First-principles data

Within SevenNet-0 (machine-learned potential), AlCo2Mo [P4/mmm, tetragonal] is found to have a volume per atom of 12 Å³ per atom.
wurtzite GeSi (+1.2% isotropic strain within the (0001) plane) was studied in Tersoff (force field), where its volume per atom equals 22 Å³ per atom.
In experiments on Sn (Fd-3m), the volume is 34.19 Å³/atom (diffraction). alpha-tin [Fd-3m, cubic] was studied in PBEsol, where its volume per atom equals 35 Å³ per atom.
As measured, NiS (P63/mmc) has a volume of 13.60 Å³/atom (diffraction). α-nickel monosulfide was studied in MACE-MPA-0 (machine-learned potential), where its volume per atom equals 13 Å³ per atom.
B2NAs [P-4m2] was studied in r²SCAN, where its volume per atom equals 10 Å³ per atom.
TaW2 [I4/mmm, tetragonal] was studied in r²SCAN, where its volume per atom equals 16 Å³ per atom.
Within r²SCAN, β-LiAl [Fd-3m] is found to have a volume per atom of 16 Å³ per atom.
As measured, Nb3Sb (Pm-3n) at ambient pressure has a volume of 18.19 Å³/atom (diffraction). Within PBEsol, A15 Nb3Sb (at p = 6 GPa) is found to have a volume per atom of 17 Å³ per atom.
Within PET-OMat-S (machine-learned potential), B3P2Sb [I-4m2] is found to have a volume per atom of 14 Å³ per atom.
When unstrained ZnS (F-43m) is measured, the volume is 19.09 Å³/atom (diffraction). zinc-blende ZnS [F-43m] (-0.8% biaxial strain in the (001) plane) was studied in r²SCAN, where its volume per atom equals 19 Å³ per atom.
Measurements on Li2Se (Fm-3m) find a volume of 18.05 Å³/atom (diffraction). antifluorite Li2Se [Fm-3m] was studied in PBEsol, where its volume per atom equals 18 Å³ per atom.
When unstrained SiC (P63mc) is measured, the volume is 10.34 Å³/atom (diffraction). 2H-SiC [P63mc] (-1.5% biaxial strain in the (10-10) plane) was studied in PET-OMat-S+D3(BJ) (machine-learned potential), where its volume per atom equals 10 Å³ per atom.
Experimentally, VB (Cmcm) has a volume of 9.16 Å³/atom (295 K, diffraction). Within PBEsol, CrB-type vanadium monoboride is found to have a volume per atom of 9 Å³ per atom.
BGaP2 [R3m, rhombohedral] was studied in PBEsol, where its volume per atom equals 16 Å³ per atom.
Al2As3Ga [I-4m2, tetragonal] was studied in PET-OMAD-S+D3(BJ) (machine-learned potential), where its volume per atom equals 22 Å³ per atom.
As measured, WB2 (P6/mmm) has a volume of 8.03 Å³/atom (diffraction). tungsten diboride [R-3m, rhombohedral] was studied in PET-OMat-S (machine-learned potential), where its volume per atom equals 9 Å³ per atom.
Within r²SCAN, C2SiW [R3m, rhombohedral] is found to have a volume per atom of 12 Å³ per atom.
As measured, CuZn (Pm-3m) has a volume of 12.77 Å³/atom (diffraction). CuZn [Fd-3m, cubic] was studied in r²SCAN, where its volume per atom equals 13 Å³ per atom.
As measured, unstrained CaMg2Sb2 (P-3m1) has a volume of 28.51 Å³/atom (diffraction). CaMg2Sb2 [P-3m1, trigonal] (+0.5% isotropic strain within the (0001) plane) was studied in PBEsol, where its volume per atom equals 28 Å³ per atom.
Measurements on unstrained CaSi2 (P-3m1) find a volume of 22.25 Å³/atom (diffraction). Within r²SCAN, 3R-calcium disilicide (uniaxially strained by +1.2% along [11-20]) is found to have a volume per atom of 23 Å³ per atom.
In experiments on ZnTe (F-43m), the volume is 28.22 Å³/atom (diffraction). zinc-blende ZnTe was studied in PBEsol, where its volume per atom equals 28 Å³ per atom.
niobium subcarbide [P-3m1, trigonal] was studied in r²SCAN, where its volume per atom equals 14 Å³ per atom.
As measured, AuAl2 (Fm-3m) has a volume of 18.00 Å³/atom (diffraction). purple plague (AuAl2) [Fm-3m, cubic] was studied in PET-OMAD-S (machine-learned potential), where its volume per atom equals 18 Å³ per atom.
In experiments on unstrained BaTe (Fm-3m), the volume is 42.62 Å³/atom (diffraction). rock-salt BaTe [Fm-3m] (-0.75% uniaxial strain along [110]) was studied in LDA, where its volume per atom equals 40 Å³ per atom.